{"compound": "orthorhombic La₂AuGa₃", "space_group": "No. 25", "method": "r²SCAN", "cell volume per atom [Å³ per atom]": 24.2}
{"compound": "rhombohedral Ba₂AmTaO₆", "space_group": "No. 148", "method": "r²SCAN", "cell volume per atom [Å³ per atom]": 15.7}
{"compound": "Tl2InAt3", "space_group": "Immm", "method": "r2SCAN+rVV10", "cell volume per atom [Å³ per atom]": 43.4}
{"compound": "monoclinic PdTeO₃", "space_group": "No. 11", "method": "r2SCAN+rVV10", "cell volume per atom [Å³ per atom]": 15.1}
{"compound": "PbPaCl6", "space_group": "P-31c", "method": "r2SCAN+rVV10", "cell volume per atom [Å³ per atom]": 30.2}
{"compound": "tetragonal RhPdZn₆", "space_group": "No. 123", "method": "r²SCAN", "cell volume per atom [Å³ per atom]": 13.7}
{"compound": "monoclinic PdCl₃", "space_group": "No. 15", "method": "r²SCAN", "cell volume per atom [Å³ per atom]": 23.1}
{"compound": "orthorhombic BaPdZn₂Ga", "space_group": "No. 44", "method": "r²SCAN", "cell volume per atom [Å³ per atom]": 21.7}
{"compound": "NiInGa4", "space_group": "P21/m", "method": "r²SCAN", "cell volume per atom [Å³ per atom]": 17.0}
{"compound": "monoclinic RbMgZnCl₅", "space_group": "No. 15", "method": "r2SCAN+rVV10", "cell volume per atom [Å³ per atom]": 25.9}
{"compound": "rhombohedral Y₄Si₃S₁₂", "space_group": "No. 161", "method": "r²SCAN", "cell volume per atom [Å³ per atom]": 21.1}
{"compound": "lovozerite-type Na₈ZrSi₆O₁₈", "method": "r²SCAN", "cell volume per atom [Å³ per atom]": 12.2}
{"compound": "orthorhombic Sr₃Zn₃Si₂", "space_group": "No. 63", "method": "r²SCAN", "cell volume per atom [Å³ per atom]": 25.7}
{"compound": "tetragonal CuAl", "space_group": "No. 123", "expt.": "CuAl (C2/m): volume 14.03 Å³/atom (diffraction)", "method": "r²SCAN", "cell volume per atom [Å³ per atom]": 13.0}
{"compound": "cubic MgTiCoNi", "space_group": "No. 216", "method": "r²SCAN", "cell volume per atom [Å³ per atom]": 13.4}
{"compound": "tetragonal NdCo₉Ga₄", "space_group": "No. 140", "method": "r²SCAN", "cell volume per atom [Å³ per atom]": 13.4}
{"compound": "rhombohedral NiPt₂Ag", "space_group": "No. 166", "method": "r²SCAN", "cell volume per atom [Å³ per atom]": 14.8}
{"compound": "hexagonal Hf₆PtTe₂", "space_group": "No. 189", "method": "r²SCAN", "cell volume per atom [Å³ per atom]": 21.1}
{"compound": "Mg(HF2)2", "space_group": "Fddd", "method": "r²SCAN", "cell volume per atom [Å³ per atom]": 8.2}
{"compound": "orthorhombic CsCeCl₄", "space_group": "No. 63", "method": "r2SCAN+U", "cell volume per atom [Å³ per atom]": 39.4}
{"compound": "CeHO", "space_group": "P4/nmm", "method": "r²SCAN", "cell volume per atom [Å³ per atom]": 14.7}
{"compound": "monoclinic K₃Al₄(PO₄)₂F₉", "space_group": "No. 11", "expt.": "volume 12.53 Å³/atom (293 K, diffraction)", "method": "r²SCAN", "cell volume per atom [Å³ per atom]": 12.6}
{"compound": "cubic MnFeRuGe", "space_group": "No. 216", "method": "r²SCAN", "cell volume per atom [Å³ per atom]": 12.8}
{"compound": "La3Mg2", "space_group": "I4/mmm", "method": "r²SCAN", "cell volume per atom [Å³ per atom]": 33.0}